Computed values

compound, symmetry, system, method, remark, cell volume per atom [Å^3/atom], experiment
Pb5CdSeTe5, P3m1, -0.8% biaxial strain in the (0001) plane, GFN1-xTB (tight binding), -, 29, -
Ta6W, C2/m, +1.5% biaxial strain in the (010) plane, SevenNet-l3i5 (machine-learned potential), -, 18, -
ordered BBr1.5I1.5, Pm, at 6 GPa, vdW-DF3-opt1, -, 25, -
RuPt3, P4/nmm, at 10 GPa, BEEF-vdW, -, 15, -
Ag2 Co1 Cu2, I4/mmm, -, LDA, -, 13, -
Li5MnPt6, Immm, -, PBEsol, not the ground state, 13, -
Rh1 Ru7, P-6m2, at 10 GPa, SevenNet-l3i5 (machine-learned potential), -, 15, -
A15 Nb3Sn, -, -, HISS, -, 18, volume 18.49 Å³/atom (diffraction)
Ni3Pt4Cu, P4/mmm, -, EAM (force field), -, 13, -
L1₁-ordered PtCu, -, -, PBEsol, -, 13, -
DyPtPb, F-43m, -, PBEsol+U, "not the ground state; doubtful: the cells may be in different spin or electronic states, so their differences needn't come from the stated change", 25, -
C6H4ClNO2, P1, at 2 GPa, rVV10, -, 10, "C6H4ClNO2 (P1) at ambient pressure: volume 11.08 Å³/atom (90 K, diffraction)"